{"compound": "SnGeC4", "space_group": "P3m1", "method": "HSE03", "calculated E_g^dir [eV]": 0.540}
{"compound": "Ba2MnSnO6", "space_group": "P-3m1", "method": "GGA-PBE", "max. atomic spin moment m_s [μB]": 2.761}
{"compound": "Ba2ZrTiO6", "space_group": "Fm-3m", "method": "SevenNet-0 (machine-learned potential)", "average volume per atom [Å3/atom]": 14.2}
{"compound": "MoRuN2", "space_group": "Pnnm", "method": "WC", "DOS near E_F (about ±0.2 eV) [states/eV per atom]": 0.773}
{"compound": "Ni2GeSi", "space_group": "P21/m", "method": "GGA-PBEsol", "average volume per atom [Å3/atom]": 12.5}
{"compound": "Sn2Ge2P2IBr", "system": "free-standing 2D crystal, both in-plane lattice constants changed by +0.75%", "method": "r²SCAN", "remark": "doubtful", "ionization potential (IP) [eV]": 5.41}
{"compound": "HfSiO4", "space_group": "P-4m2", "system": "at 5 GPa", "method": "PET-OMat-S (machine-learned potential)", "average volume per atom [Å3/atom]": 10.0, "experimental value": "HfSiO4 (I41/amd) at ambient pressure: volume 10.73 Å³/atom (diffraction)"}
{"compound": "CrMoO6", "space_group": "P4/mmm", "method": "GGA-PBE", "lowest zone-center optical phonon frequency (negative if imaginary) [cm-1]": -508.2}
{"compound": "TaNbCN", "space_group": "R3m", "system": "-1.5% biaxial strain in the (11-20) plane", "method": "LDA", "DOS near E_F (about ±0.2 eV) [states/eV per atom]": 0.303, "Fermi velocity averaged over the Fermi surface [10⁵ m/s]": 7.881, "total energy per atom referenced to zero strain [meV/atom]": 10.63, "mean in-plane stress σ_∥ (positive = tensile) [GPa]": -10.42}
{"compound": "zinc-blende ZnS", "space_group": "F-43m", "system": "(001) in-plane biaxial strain of -1%", "method": "GGA-PBEsol", "average volume per atom [Å3/atom]": 19.0, "experimental value": "unstrained ZnS (F-43m): volume 19.84 Å³/atom (diffraction)"}
{"compound": "Fe4Co2PtNi", "space_group": "C2/m", "system": "(001) in-plane biaxial strain of -2%", "method": "GGA-PBE", "average volume per atom [Å3/atom]": 11.7}
{"compound": "NbC", "space_group": "P63/mmc", "method": "GGA-PBE", "DOS near E_F (about ±0.2 eV) [states/eV per atom]": 0.480}
{"compound": "HfSi", "space_group": "Cmmm", "method": "PET-OMAD-S (machine-learned potential)", "average volume per atom [Å3/atom]": 17.2, "experimental value": "HfSi (Pnma): volume 16.97 Å³/atom (diffraction)"}
{"compound": "BaSrHfTiO6", "space_group": "Pmm2", "method": "GGA-PBE", "calculated E_g^dir [eV]": 2.541}
{"compound": "MnBi2Te4", "system": "free-standing 2D crystal", "method": "GGA-PBE", "calculated E_g [eV]": 0.57}
{"compound": "Fe5Ni", "space_group": "Cmmm", "method": "PET-OMat-S (machine-learned potential)", "Hill-averaged shear modulus G_H [GPa]": 67.69, "polycrystalline Young's modulus (Hill) [GPa]": 175.9}